Simulation summary

When diamond cubic tin is calculated with HSEsol, the V/N is 34 A^3/atom. Experiment gives it a volume of 34.19 Å³/atom (diffraction). When CaTi2O4-type magnesium chromite is calculated with LDA, the C33 is 418 GPa, the C44 is 126 GPa and the C66 is 145 GPa. We ran vdW-DF2 on srebrodolskite (dicalcium ferrite) and found that its calculated minimum direct band gap is 0.35 eV. When Ti$_5$Ge$_3$ (P6$_3$/mcm) is calculated with SCAN, the enthalpy of formation is -0.8 eV atom⁻¹. Experiment gives it a formation enthalpy of -558.4 kJ/mol (powder, 298 K, Knudsen effusion mass spectrometry). When fluorite-type AuGa$_2$ is calculated with r²SCAN+rVV10, the a-axis lattice constant is 6.069 Å. In the lab, it shows a = 6.08 Å (fluorite, 298 K). When B2 thallium chloride is calculated with PBE, the C33 is 40.0 GPa, the C44 is 5.3 GPa and the C66 is 5.3 GPa. When it is measured, the C44 is 7.69 GPa (cubic, single crystal, 298 K). When AlB2-type CrB2 (P6/mmm) is calculated with rev-vdW-DF2, the compression modulus is 263 GPa. Experimentally, it has a bulk modulus of 228 GPa. We ran r²SCANh on Ba$_3$Ta$_2$Se$_9$ (P2$_1$/c) and found that its calculated band gap is 2.1 eV. As measured, it has a band gap of 1.6 eV (monoclinic Ba3TM2Se9 type, powder, 298 K, UV-vis diffuse reflectance). We ran HSE06 on CsGdHgSe$_3$ (Cmcm) and found that its V/N is 33 A^3/atom. When it is measured, the volume is 31.44 Å³/atom (153 K, diffraction). We ran LC-ωPBE on Li2In2GeSe6 (Cc) (on the r2SCAN+rVV10 structure) and found that its calculated minimum direct band gap is 6.75 eV. Measurements on it find a band gap of 2.3 eV (powder). When V$_5$Ge$_3$ (I4/mcm) is calculated with PBE, the site-resolved spin magnetic moment of V is 0.00 μB. When Sc$_5$Ga$_3$ (P6$_3$/mcm) (r2SCAN-optimized structure) is calculated with RPA, the enthalpy of formation is -0.6 eV atom⁻¹. In experiments on it, the formation enthalpy is -475.2 kJ/mol (powder, 298 K, direct synthesis calorimetry). When CaMn$_2$O$_4$ (Pbcm) is calculated with B3LYP (remark: in its own antiferromagnetic order), the magnetic moment is 0.0 μB per atom. We ran r²SCANh on NbBr5 (P-1) and found that its calculated minimum direct band gap is 2.55 eV. We ran r²SCAN+D3 on wulfenite (PbMoO4) (I41/a) (remark: D3 may have made this false) and found that its enthalpy of formation is -2.0 eV atom⁻¹. In the lab, PbMoO4 (I41/a) shows a formation enthalpy of -1051.9 kJ/mol, or -1.817 eV/atom (wulfenite, 298.15 K). We ran B3LYP on NaBa$_2$Cu$_3$S$_5$ (C2/m) and found that its enthalpy of formation is -1.2 eV atom⁻¹.